{"formula": "Heusler AlTaCo₂", "case": "compare: mixture", "xc": "PBE", "DFT-PBE energy gap E_g [eV]": 0.00}
{"formula": "Ag₂Cs₃O₄", "sg": "Cmcm", "case": "compare: mixture", "xc": "PBE", "DFT-PBE energy gap E_g [eV]": 0.46}
{"formula": "Be₂LiNaN₂", "sg": "Aea2", "case": "compare: mixture", "xc": "PBE", "DFT-PBE energy gap E_g [eV]": 1.02}
{"formula": "Os₂ReTa₂Zr", "sg": "P4/mmm", "case": "compare: mixture", "xc": "PBE", "DFT-PBE energy gap E_g [eV]": 0.00}
{"formula": "KLi4Br5", "sg": "P21", "case": "compare: mixture", "xc": "PBE", "DFT-PBE energy gap E_g [eV]": 4.63}
{"formula": "HfSrRb₂O₄", "sg": "P2/c", "case": "compare: mixture", "xc": "PBE", "DFT-PBE energy gap E_g [eV]": 3.41}
{"formula": "LuSr₂SbO₆", "sg": "Fm-3m", "case": "compare: structure", "xc": "PBE", "DFT-PBE energy gap E_g [eV]": 3.38}
{"formula": "Cs₂CeP₂O₈", "sg": "P-3m1", "case": "compare: mixture", "xc": "PBE", "DFT-PBE energy gap E_g [eV]": 1.45}
{"formula": "LiRhSiO4", "sg": "Imma", "case": "compare: mixture", "xc": "PBE", "DFT-PBE energy gap E_g [eV]": 1.53}
{"formula": "Ir₅Th", "sg": "P6/mmm", "case": "compare: mixture", "xc": "PBE", "DFT-PBE energy gap E_g [eV]": 0.00, "experimental value": "band gap = 0 eV (D2_d, a metal, no gap)"}
{"formula": "Co₃O₄", "sg": "Cmmm", "case": "compare: structure", "xc": "PBE", "DFT-PBE energy gap E_g [eV]": 0.18}
{"formula": "CsInTe3", "sg": "P21/c", "case": "compare: mixture", "xc": "PBE", "DFT-PBE energy gap E_g [eV]": 1.11}
{"formula": "Be₄MgS₅", "sg": "I-4", "case": "compare: mixture", "xc": "PBE", "DFT-PBE energy gap E_g [eV]": 3.30}
{"formula": "CdZrF6", "sg": "Fm-3m", "case": "compare: mixture", "xc": "PBE", "DFT-PBE energy gap E_g [eV]": 6.01}
{"formula": "Ruddlesden-Popper PbBa₂O₄", "case": "compare: elements", "xc": "PBE", "DFT-PBE energy gap E_g [eV]": 1.30, "experimental value": "band gap = 1.7 eV (tetragonal, powder)"}
{"formula": "RaN₆", "sg": "C2/c", "case": "compare: mixture", "xc": "PBE", "DFT-PBE energy gap E_g [eV]": 2.84}